{"compound": "LiO4RbW", "space_group": "P6_3, no. 173", "method": "DFT-PBE", "density ρ [g cm⁻³]": 4.18, "energy above the lowest-energy combination of other phases [meV/atom]": -36, "E_coh per atom [eV per atom]": 5.59}
{"compound": "Li2PtH4", "space_group": "I4/mmm", "method": "DFT-HSE06", "calculated band-gap energy [eV]": 1.75}
{"compound": "BiKSr", "space_group": "Pnma, no. 62", "method": "r²SCAN+rVV10", "density ρ [g cm⁻³]": 4.53, "energy above the lowest-energy combination of other phases [meV/atom]": -38, "E_coh per atom [eV per atom]": 2.69}
{"compound": "Ba4C8Mg3O22", "space_group": "C2, no. 5", "method": "PBE0", "calculated band-gap energy [eV]": 6.03}
{"compound": "aluminium phosphate", "space_group": "P2/c, no. 13", "method": "DFT-r2SCAN", "magnetic moment per atom [μB per atom]": 0.00}
{"compound": "B2CoO6Si", "space_group": "R-3, no. 148", "method": "r²SCAN+U", "density ρ [g cm⁻³]": 4.12}
{"compound": "Al3C5Zr3", "space_group": "P-6m2, no. 187", "method": "DFT-r2SCAN", "heat of formation [eV per atom]": -0.66}
{"compound": "Ni2O6SbSc", "space_group": "R3, no. 146", "method": "DFT-r2SCAN", "density ρ [g cm⁻³]": 5.84, "energy above the lowest-energy combination of other phases [meV/atom]": -7, "E_coh per atom [eV per atom]": 5.30}
{"compound": "V5Si3N", "space_group": "P63/mcm", "method": "DFT-r2SCAN", "mean atomic volume [A^3/atom]": 11.8}
{"compound": "thallium vanadium sulfide", "space_group": "I-43m, no. 217", "method": "r²SCAN+rVV10", "density ρ [g cm⁻³]": 6.23, "energy above the lowest-energy combination of other phases [meV/atom]": -82, "E_coh per atom [eV per atom]": 3.76, "expt.": "density = 6.24 g/cm³ (cubic)"}
{"compound": "Ca3Cl3P perovskite", "method": "DFT-r2SCAN", "mean atomic volume [A^3/atom]": 26.2, "expt.": "volume = 26.22 Å³/atom (diffraction)"}
{"compound": "NaO6Os2", "space_group": "P2_1/m, no. 11", "method": "DFT-r2SCAN", "remark": "the magnetic order is undecided", "largest site-resolved magnetic moment [Bohr magnetons]": 0.24, "μ_0M [T]": 0.00, "Fermi-level spin polarization magnitude [%]": 0.0, "min(E_non-FM) − E_FM [meV per magnetic atom]": 0.0}